## zinc-blende GaSb (F4̄3m), (110)-plane biaxial strain: +1.5%
r2SCAN+SOC results
volume: 29.5 A^3/atom

## PbMg₄Se₅ (I4/mmm), pressurized to 3 GPa
GGA-PBE results
volume: 22.0 A^3/atom

## MoReSe₄ (P6̄m2)
rev-vdW-DF2 results
volume: 20.3 A^3/atom

## anatase TiO2 (I41/amd)
WC results
volume: 11.3 A^3/atom
observed: volume = 11.36 Å³/atom (diffraction)

## rutile SnO2 (P42/mnm), -0.75% uniaxial strain along [100]
GGA-PBEsol results
volume: 12.1 A^3/atom
observed: unstrained SnO2 (P42/mnm): volume = 11.92 Å³/atom (diffraction)

## Al₇N₂P₃As₂ (Cm)
LDA results
volume: 17.0 A^3/atom

## BAlN₂ (P3m1)
LDA results
volume: 8.0 A^3/atom

## ordered PtNiGe₀.₅Si₁.₅ (Pm)
GGA-PBEsol results
volume: 13.7 A^3/atom